Simulation summary

tetragonal Cu3 Ti2 (I4/mmm, #139) / r2SCAN / V/N: 14 Å³ per atom [measured: volume 13.77 Å³/atom (diffraction)]
CuAl2Cr3S8 (R3m) / r2SCAN / V/N: 18 Å³ per atom
orthorhombic B4 Mo2 Ti3 W1 (Amm2, #38) / r2SCAN / V/N: 11 Å³ per atom
monoclinic diarsenic triselenide (As2Se3) (C2/m, #12) / r2SCAN+rVV10 / V/N: 24 Å³ per atom [measured: volume 23.13 Å³/atom (diffraction)]